With PBEsol+D3, we obtain for Se substituting for Sb (next to 1 Al and 3 Ga) in Ga2AlPSb2 (P3m1) (1 in 8) a D(E) averaged from about 0.4 eV below to about 0.4 eV above E_F of 0.176 states/eV per atom.
Calculations on a (0001)-oriented surface of hcp iridium (P6_3/mmc) (15.6 Å slab) with vdW-DF-C09 (remark: doubtful: it includes the strain energy of another functional's geometry) yield a surface energy of 3.13 J/m².
With LDA, we obtain for Cl_Se in bulk Janus 3R-MoSSe (14.3% Cl substitution) (remark: doubtful) a calculated widest band gap in the vicinity of the Fermi level of 0.696 eV. As measured, MoSSe (Janus 1H monolayer, P3m1) has an optical gap of 1.75 eV (monolayer, 77 K, photoluminescence).
Calculations on SbVSe4 (P2/m) with PBE+D3(BJ) yield a ΔH_f of -0.40 eV atom⁻¹.
With PBE+D3(BJ), we obtain for Pb_In in InGaSe2 (P-3m1) (12.5% Pb doping, -1.2% biaxial strain in the (0001) plane) (remark: doubtful: the moment doesn't fit the electron count, so bands are partly filled on this k-mesh) a total magnetic moment per cell of 0.707 μB and a maximum local spin moment of 0.105 μB.
Calculations on Ga_Si (next to 1 Mo, 5 Si and 4 W) in W2MoSi6 (Fmmm) (on 1 of 18 sublattice sites) with PET-OMAD-S (machine-learned potential) yield a ΔE_sub of 0.59 eV.
With PBEsol, we obtain for Si3Ge2Sn (P3m1) a unit cell dimension a of 4.021 angstrom and a unit-cell edge length c of 9.912 angstrom.
Calculations on a (110)-oriented surface of aluminum tantalate (C2/m) (3.6 Å slab) with LDA yield a valence band maximum below the vacuum level of 7.65 eV.
With PBE+D3(BJ), we obtain for neutral v_Au in SrAu2O4 (I4_1/a) (28-atom supercell, referenced to the pure elements) (remark: doubtful: it includes the strain energy of another functional's geometry) a formation enthalpy of 4.33 eV.
Calculations on Cd_Li (9-fold site) in Na3As-type lithium phosphide (doped at 1 in 54, biaxially strained by +2% in the (0001) plane) with HSE06 (remark: doubtful) yield a total magnetic moment per cell of 1 μB.
With PBEsol, we obtain for a (110)-oriented surface of rocksalt sodium bromide (8.4 Å slab) a CBM depth below vacuum of 2.35 eV. As measured, NaBr (Fm-3m) has an electron affinity of 0.4 eV (experimental parameter quoted from the review by Poole et al.).
With PBE, we obtain for a (110)-oriented surface of Ta2V (I4/mmm) (9.0 Å slab) (remark: doubtful: it includes the strain energy of another functional's geometry) a surface energy of 2.37 J/m².
With HSE06@PBE, we obtain for neutral v_O (next to 2 Cd and 4 Mg) in Mg2CdZnO4 (P4/mmm) (32-site supercell) a calculated widest band gap in the vicinity of the Fermi level of 2.021 eV and a calculated HOMO-LUMO energy gap ΔE_HL of 2.021 eV.
With r²SCAN, we obtain for TaRuO4 (Pmmm) a volume of 11.2 Å³ per atom.
With PBEsol, we obtain for neutral v_Ga in InGa2N3 (I-4m2) ((001) biaxial strain ε = +2% (indexed on the ordered crystal's axes), 30 atoms per cell) a total magnetic moment per cell of 3 μB and a maximum local spin moment of 0.446 μB.
With PBE, we obtain for a free-standing 2D crystal of Sb8Te3S9 (remark: doubtful) a harmonic mean of the directional hole effective masses of 0.836 m0.
Calculations on monoclinic lanthanum tantalate with PBEsol yield a ΔH_f of -3.32 eV atom⁻¹.
With LDA, we obtain for C_N (next to 3 Ge and 1 Zn) in zinc germanium nitride (R3m) (on 1 of 14 sublattice sites) a unit cell dimension a of 3.147 angstrom, a unit-cell edge length c of 15.68 angstrom, an average bond length at the dopant site (4 nearest neighbors) of 1.947 angstrom and a relative change in volume per atom of -0.175 %.
With PBE+D3, we obtain for Cl_Te in Ga4TeSe2S (P2/m) (25% Cl substitution) (remark: doubtful) a total magnetic moment per cell of 0.339 μB and a maximum local spin moment of 0.097 μB.
With WC, we obtain for a sheet of WTiSe4 a ΔH_f of -0.73 eV atom⁻¹.
Calculations on Pt3PdSi2 (C222) with LDA yield a D(E) averaged from about 0.4 eV below to about 0.4 eV above E_F of 0.312 states/eV per atom.
Calculations on the (110) surface of AlSb (F-43m) (19.8 Å film) with rSCAN (remark: doubtful: it includes the strain energy of another functional's geometry) yield a surface energy of 0.64 J/m².
Calculations on the (001) surface of AgFeAs (P4/nmm) (12.0 Å film) with PBE (remark: doubtful: it includes the strain energy of another functional's geometry) yield a surface energy of 0.67 J/m².
With revPBE, we obtain for C substituting for N (site 2 of 4) in YSc4GaN6 (P2/m) (1 in 12) (remark: doubtful: it includes the strain energy of another functional's geometry) a ΔE_sub of 3.31 eV.